Computed values

Zn2SiS4 (space group I-4), gap: G0W0, wavelength: 193, period: 100, width: 30, height: 150 by Meep, on r2SCAN with the gap of G0W0 from r2SCAN -> WGP ER (λ = 193 nm) 33.2 dB, TM transmittance of the wire-grid polarizer at 193 nm 16 %
La4P3Br (space group R-3m) by linear response in r2SCAN -> electron-phonon mass enhancement parameter λ 0.47
Al2GeTe (space group I-42d) by HSEsol -> heat of formation -0.26 eV atom⁻¹
CoMnGe (space group P6_3mc) by r2SCAN (remark: the magnetic order is undecided) -> site magnetic moment (max.) 3.54 μ_B, Js 0.00 T, absolute spin polarisation at the Fermi level 0.00 %, energy of the lowest non-ferromagnetic order relative to the ferromagnetic state -1 meV per magnetic atom; vs measured: CoMnGe (hexagonal Ni2In-type, P63/mmc): ordered moment = 2.4 μB (for Mn, NMR); CoMnGe (orthorhombic TiNiSi-type, Pnma): saturation moment per atom = 1.287 μB (literature measurement)